First-principles data

## TlVC2 (space group R3m)
GGA-PBEsol results
volume: 14.2 Å³ per atom

## MgZn3O4 (space group P3m1)
PET-OMat-S (machine-learned potential) results
volume: 12.4 Å³ per atom

## LuLaF<sub>6</sub> (space group P2/m)
GGA-PBE results
volume: 15.9 Å³ per atom

## AlIn<sub>6</sub>As<sub>7</sub> (space group Cm), uniaxial strain ∥ [100]: +0.8%
GGA-PBEsol results
volume: 27.4 Å³ per atom

## ordered Hf<sub>0.6</sub>Zr<sub>0.4</sub>C (space group R-3m), uniaxial strain ∥ [0001]: +1%
GGA-PBE results
volume: 12.7 Å³ per atom

## fluorite-type CoSi<sub>2</sub>
PW91 results
volume: 13.0 Å³ per atom
expt.: volume 12.87 Å³/atom (diffraction)

## HfTiO4 (space group Pc)
MACE-MPA-0 (machine-learned potential) results
volume: 10.9 Å³ per atom

## L12 NiAu<sub>3</sub>
GGA-PBE results
volume: 16.2 Å³ per atom

## W<sub>3</sub>NbSi<sub>8</sub> (space group Cmmm)
PET-OMAD-S (machine-learned potential) results
volume: 13.6 Å³ per atom

## HfZrMo2Si2 (space group Pmc21), -0.8% biaxial strain in the (001) plane
PET-OMat-S (machine-learned potential) results
volume: 16.6 Å³ per atom

## ordered Sn<sub>0.25</sub>Si<sub>0.75</sub>O<sub>2</sub> (space group P2/m)
GGA-PBE results
volume: 9.1 Å³ per atom

## TiVSi4 (space group F222)
GGA-PBE results
volume: 13.5 Å³ per atom

## Ti<sub>3</sub>NbO<sub>8</sub> (space group C222), (001) biaxial strain, ε = +0.5%
MACE-MPA-0 (machine-learned potential) results
volume: 12.4 Å³ per atom

## Fe<sub>3</sub>Li<sub>2</sub>TeO<sub>8</sub> (space group P6<sub>3</sub>mc), (0001) biaxial strain, ε = +4.5%
MACE-MPA-0 (machine-learned potential) results
volume: 11.8 Å³ per atom

## FeS (space group P63/mmc)
GGA-PBE results
volume: 12.2 Å³ per atom
expt.: FeS (P-62c): volume 15.10 Å³/atom (diffraction)

## Ba2ZrTiO6 (space group P4/mmm), -1% biaxial strain in the (110) plane
r²SCAN results
volume: 13.6 Å³ per atom

## RhRu<sub>3</sub> (space group P-6m2)
MACE-MPA-0 (machine-learned potential) results
volume: 13.9 Å³ per atom

## TaCoN<sub>2</sub> (space group P-6m2)
PET-OMat-S (machine-learned potential) results
volume: 10.2 Å³ per atom

## CdS (space group P6<sub>3</sub>mc)
PET-MAD-S 1.6 (machine-learned potential) results
volume: 25.4 Å³ per atom
expt.: CdS (F-43m): volume 24.81 Å³/atom (diffraction)

## Ag<sub>3</sub>EuCa<sub>5</sub>Si<sub>5</sub> (space group Cm)
PBE+U results
volume: 23.7 Å³ per atom

## TiNbN2 (space group P4/mmm), +2.4% biaxial strain in the (110) plane
LDA results
volume: 10.2 Å³ per atom

## MgO, uniaxial strain ∥ [110]: -0.75%
GGA-PBE results
volume: 9.5 Å³ per atom
expt.: unstrained MgO (Fm-3m): volume 9.34 Å³/atom (296 K, diffraction)

## NbZrPb<sub>2</sub>O<sub>6</sub> (space group P4mm), under 7.5 GPa
GGA-PBEsol results
volume: 13.2 Å³ per atom

## alpha-NaOH, uniaxial strain ∥ [100]: -0.5%
PET-OMAD-S (machine-learned potential) results
remark: doubtful: it relaxed to a cell whose proportions differ from the given one's by over 8%
volume: 10.3 Å³ per atom
expt.: unstrained NaOH (P21/m): volume 10.98 Å³/atom (diffraction)

## Ni<sub>4</sub>V<sub>4</sub>NbP<sub>4</sub> (space group I4/m)
GGA-PBE results
volume: 12.3 Å³ per atom

## rock-salt ScS (space group Fm-3m)
GGA-PBEsol results
volume: 17.1 Å³ per atom
expt.: volume 17.23 Å³/atom (diffraction)

## ordered VS<sub>0.5</sub>Se<sub>1.5</sub> (space group P3m1), (0001) biaxial strain, ε = -2%
PBE+D3(BJ) results
volume: 18.0 Å³ per atom

## Pt6PbSi2 (space group P-62m)
PET-OMAD-S (machine-learned potential) results
volume: 15.9 Å³ per atom

## CsCl-type HgLa
GGA-PBE results
volume: 30.1 Å³ per atom
expt.: volume 28.25 Å³/atom (diffraction)

## half-Heusler CoTiSb (space group F-43m), uniaxial strain ∥ [110]: -2.4%
optB88-vdW results
volume: 16.8 Å³ per atom

## ScCdInO4 (space group R3m)
PET-MAD-S 1.6 (machine-learned potential) results
volume: 13.7 Å³ per atom

## hcp Al
rVV10 results
volume: 16.5 Å³ per atom
expt.: Al (Fm-3m): volume 16.60 Å³/atom (diffraction)